Simulation summary

According to DFT (LDA), a (010)-oriented orthorhombic Hf1 Pd1 Si2 surface in Pmc2_1 (slab thickness = 20.9 Å) (remark: doubtful: it includes the strain energy of another functional's geometry) has a surface energy σ of 2.86 J/m^2.
At the DFT-HSE06 level, a (110)-oriented tetragonal Ba5 Ca1 Mg4 surface in P4/mmm (slab thickness = 12.2 Å) shows a calculated bandgap energy of 0.00 eV.
According to r2SCAN+D3(BJ), a substitutional tin impurity at the indium site (Sn_In) in trigonal Ga1 In1 P1 Sb1 in P3m1 (with 25% tin) has a DOS within ~0.4 eV of EF of 0.249 states/eV per atom.
According to r2SCAN+rVV10, a (101)-oriented tetragonal Co1 Ge3 Ti4 surface in I4/mcm (slab thickness = 4.4 Å) has a DOS within ~0.2 eV of EF of 0.841 states/eV per atom.
According to DFT-r2SCAN, a (10-10)-oriented trigonal Au1 Pd1 Sb2 surface in P-3m1 (slab thickness = 7.4 Å) has a vacuum work function of 4.81 eV.
According to DFT-HSE06, a slab cut parallel to the (001) plane of Ag5 Au6 In1 (film thickness ca. 12 Å, Miller indices {110} in the underlying tetragonal lattice, Pd substitution at the outermost Au positions) has a calculated bandgap energy of 0.00 eV.
According to DFT-PBEsol, CrPd12Bi3 in P4/mmm has a DOS within ~0.4 eV of EF of 0.675 states/eV per atom, a spin polarization near the Fermi level of 32.17 % and a maximum atom-resolved spin moment of 3.227 Bohr magnetons.
According to DFT-r2SCAN, tetragonal Al1 Pt4 Sc2 Si3 in P-4m2 has a DOS within ~0.4 eV of EF of 0.488 states/eV per atom.
According to DFT-r2SCAN, a neutral gold vacancy (V_Au) in tetragonal Au1 La5 Pd2 in I4/mcm (periodic cell with 32 atoms) has a mean outward NN displacement Δr around the defect of -0.100 angstrom and a largest displacement magnitude among host-lattice atoms of 1.113 angstrom.
At the DFT (LDA) level, a (010)-oriented monoclinic In5 N2 P3 surface in Cm (slab thickness = 7.8 Å) shows a conduction band minimum below the vacuum level of 4.64 eV.
According to MACE-MPA-0 (machine-learned potential), In2HfCl2Br4 in C2/m has a cell volume per atom of 34.9 Å^3/atom.
According to r2SCAN+SOC, a (100)-oriented tetragonal Au1 Mg1 Zn2 surface in I4/mmm (slab thickness = 10.1 Å) has a surface energy σ of 1.10 J/m^2.
At the r2SCAN+D3(BJ) level, a (11-20)-oriented rhombohedral Cd4 S4 Te1 Zn1 surface in R3m (slab thickness = 6.2 Å) shows a conduction band minimum below the vacuum level of 3.81 eV.
At the DFT-PBEsol level, a neutral germanium interstitial (Ge_i) in rhombohedral Ge2 S1 Te1 in R3m (periodic cell with 28 atoms) shows a largest displacement magnitude among host-lattice atoms of 0.863 angstrom.
When Ca2FeMoO6 (P21/c) is measured, the volume is 11.52 Å³/atom (diffraction). According to PET-OMat-S (machine-learned potential), double perovskite Ca2FeMoO6 has a cell volume per atom of 12.1 Å^3/atom.
According to DFT-r2SCAN, F substituting for O (site 1 of 4) in LiScAs2O7 in C2 (1 in 21) has a calculated widest gap in the density of states around EF of 3.230 eV and a calculated HOMO-LUMO energy gap ΔEHL of 0.000 eV.
At the DFT-r2SCAN level, As substituting for Te in Zn3S2Te in P63mc (1 in 6) shows a unit cell dimension a of 3.943 angstrom, a lattice constant c of 19.61 angstrom, a doped-site bond distance d_avg, averaged over the 4 nearest neighbours of 2.375 angstrom and a lattice volume change on a per-atom basis of -1.828 %.
At the r2SCAN+rVV10 level, a two-dimensional (2D) nanosheet of rhombohedral magnesium iodide in R-3m (3 ML) shows a conduction band minimum below the vacuum level of 2.60 eV.
At the SG4 level, a (11-20)-oriented trigonal C4 Mo1 Ta2 W1 surface in P3m1 (slab thickness = 5.9 Å) (remark: doubtful: it includes the strain energy of another functional's geometry) shows a surface energy σ of 3.45 J/m^2.
According to DFT-r2SCAN, the (010) surface of Tl4InI5 in Immm (10.3 Å film) has an E_vac − E_VBM of 5.28 eV.
At the DFT-PBEsol level, a (100)-oriented monoclinic Ag2 Co2 Cu3 surface in C2/m (slab thickness = 8.5 Å) shows a DOS within ~0.2 eV of EF of 0.939 states/eV per atom, a spin polarization near the Fermi level of -70.45 % and a maximum atom-resolved spin moment of 1.838 Bohr magnetons.
According to DFT-HSE06, neutral aluminum on the gold site (Al_Au) (13-fold site) in triclinic Al2 Au8 Mg1 in P-1 (33-atom simulation cell, with respect to the elemental phases) (remark: doubtful: it includes the strain energy of another functional's geometry) has a formation energy of -0.22 eV.
According to DFT-HSE06, monoclinic S4 Si1 Sn2 in Cm (remark: doubtful: the cells may differ in a second way, such as a distortion that only some of them made, so their differences needn't come from the stated change) has an average electron effective mass of 0.83 m₀.
At the rMS-RPBEl level, a neutral hafnium vacancy (V_Hf) (site 1 of 3) in monoclinic Hf5 N6 Y1 in C2/m (36-atom simulation cell, with respect to the elemental phases) (remark: doubtful: it includes the strain energy of another functional's geometry) shows a formation energy of 1.91 eV.
According to HSEsol, a substitutional palladium impurity at the aluminum site (Pd_Al) (next to 8 Al and 4 Ti) in HfGa2-type TiAl2 (substitution level 1/16) has a DOS within ~0.4 eV of EF of 0.338 states/eV per atom.
At the HSE06+D3(BJ) level, a substitutional bismuth impurity at the tungsten site (Bi_W) in trigonal Mo3 Se7 Te1 W1 in P3m1 (substitution level 1/4) (remark: doubtful) shows a total magnetic moment per cell of 1 Bohr magnetons.
At the DFT-r2SCAN level, a substitutional molybdenum impurity at the chromium site (Mo_Cr) in trigonal Cr2 Mn1 O8 Sr1 in P-3 (substitution level 1/6) (remark: not the ground state) shows a total magnetic moment per cell of 15 Bohr magnetons and a maximum atom-resolved spin moment of 4.097 Bohr magnetons.
According to DFT-PBEsol, a (10-10)-oriented trigonal In2 Sn7 surface in P-31m (slab thickness = 19.7 Å) (remark: doubtful) has a DOS within ~0.2 eV of EF of 0.542 states/eV per atom.
At the DFT-PBEsol level, neutral zirconium on the platinum site (Zr_Pt) in hexagonal Pt3 Ti2 Zr3 in P6_3/mcm (periodic cell with 32 atoms) shows a DOS within ~0.4 eV of EF of 1.009 states/eV per atom.
According to DFT-PBEsol, a substitutional platinum impurity at the palladium site (Pt_Pd) in hexagonal Al9 Ba1 Pd2 in P6/mmm (substitution level 1/4) has a DOS within ~0.4 eV of EF of 0.366 states/eV per atom.
At the DFT (LDA) level, the (101) surface of Mg4SnSb in P4/mmm (3.9 Å film) (remark: doubtful: it includes the strain energy of another functional's geometry) shows a surface energy σ of 0.55 J/m^2.
According to MS-B86bl, neutral yttrium on the lithium site (Y_Li) in tetragonal Li1 S2 Y1 in I4_1/amd (32-atom simulation cell, with respect to the elemental phases) (remark: doubtful: it includes the strain energy of another functional's geometry) has a formation energy of -0.40 eV.